Computed values

crystal	symmetry	case	theory	remark	result	experimental value
Zr₂N₂O	I4/mmm, tetragonal	-	SevenNet-0+D3(BJ) (machine-learned potential)	-	C44 10.27 GPa; Poisson's ratio (Voigt–Reuss–Hill average) 0.413; vL (polycrystal) 6.280 km/s; transverse wave speed cT in a polycrystalline solid 2.421 km/s; Debye temperature from elastic wave velocities 311.9 K	-
K2Al2Po3Te	Fmm2	-	PBEsol	-	V/N 32.9 Å^3/atom	-
zincblende mercury telluride	-	uniaxial ε_[111] = +2%, ε⊥ = 0	PBEsol	without LO-TO splitting	highest phonon wavenumber at q = 0 (without LO–TO splitting) 105 1/cm	HgTe (zinc blende, F-43m): highest zone-centre phonon 116 cm⁻¹ (film, 1.5 K, resonant Raman scattering)
Ag₂Y₂Te	P6̄m2, hexagonal	-	HSE06	-	ΔHf -0.68 eV atom⁻¹	-
AlIn₂YN₄	Cmmm, orthorhombic	-	LDA	-	V/N 11.6 Å^3/atom	-
BiVSr₃O₈	R3m, rhombohedral	-	r²SCAN+D3(BJ)-ATM	-	V/N 15.4 Å^3/atom	-
ZnHg₃Se₄	R3m, rhombohedral	-	PBEsol	-	V/N 27.2 Å^3/atom	-
BaSrMg4In2Ga2	Amm2	-	HISS	-	density of states within about 0.2 eV of the Fermi energy 0.440 states/eV per atom	-
Tl3TeBr	C2/m	+1.5% biaxial strain in the (100) plane	r2SCAN	-	lowest ω_opt(Γ) (< 0 if imaginary) 16.23 1/cm	-
WYF₆	Fm3̄m, cubic	-	r2SCAN	-	density of states within about 0.2 eV of the Fermi energy 1.693 states/eV per atom	-
WYO₄	Cmmm, orthorhombic	-3% isotropic strain within the (001) plane	r2SCAN	-	lattice constant a 6.596 Å; unit-cell edge length b 6.733 Å; length of lattice vector c 3.373 Å; calculated density 7.465 g/cm³; mean distance to the closest neighbouring atom 1.982 Å; shortest bond length from O to its first coordination sphere 1.863 Å	-
Y6Co4NiPd	I4/mmm	-2.4% uniaxial strain along [100]	r2SCAN	-	V/N 19.5 Å^3/atom	-
rock-salt TiC	Fm-3m	+1.5% uniaxial strain along [001]	GFN1-xTB (tight binding)	without LO-TO splitting	highest phonon wavenumber at q = 0 (without LO–TO splitting) 392 1/cm	-
Ti₂ZrHfN₄	I4/mmm, tetragonal	-	PBEsol+DMFT	-	largest long-lived d-shell local moment in the paramagnetic state 0.148 Bohr magnetons; largest instantaneous d-shell magnetic moment 1.455 Bohr magnetons; quasi-particle mass in units of the bare band mass 1.191	-
iron tetrafluoride	Cmmm, orthorhombic	uniaxial [100] strain of +0.75%	r2SCAN	not the ground state	magnetic moment per atom 0.00 Bohr magnetons per atom	-
CaPb2SnTe4	P4/mmm	-1.2% biaxial strain in the (001) plane	LDA	-	V/N 30.7 Å^3/atom	-
strontium peroxide	Cmcm, orthorhombic	uniaxial [001] strain of +0.75%	r²SCAN+D3(BJ)	-	calculated direct band gap 3.388 eV	-
In₂WPO₈	Cmmm, orthorhombic	-	r2SCAN	-	density of states within about 0.4 eV of the Fermi energy 0.208 states/eV per atom	-
SbRh3	Pm-3m	-2.4% biaxial strain in the (001) plane	r2SCAN	-	density of states within about 0.2 eV of the Fermi energy 0.496 states/eV per atom; average band velocity magnitude at EF 3.690 10⁵ m/s; total energy per atom referenced to zero strain 20.85 meV per atom; mean in-plane stress σ∥ (positive = tensile) -9.505 GPa	-
MoNb2N3	P63/mmc	-	PBEsol	-	V/N 10.2 Å^3/atom	-
Al2In3P4Sb	R3m	-	SevenNet-l3i5 (machine-learned potential)	-	lowest ω_opt(Γ) (< 0 if imaginary) 32.04 1/cm	-
CaAg5Mg	I-4m2	-	r2SCAN	-	calculated density 7.243 g/cm³; mean distance to the closest neighbouring atom 2.809 Å; lattice constant a 7.161 Å; length of lattice vector c 5.399 Å; mean distance d_avg of the 10 nearest atoms from the Mg site 2.878 Å	-
NiB2	P63/mmc	-	HSE06	without LO-TO splitting	highest phonon wavenumber at q = 0 (without LO–TO splitting) 647 1/cm	-
In2PAs	R3m	-	PBEsol+D3	doubtful: the gap is so narrow that the bands may be crossed or inverted	calculated direct band gap 0.085 eV	-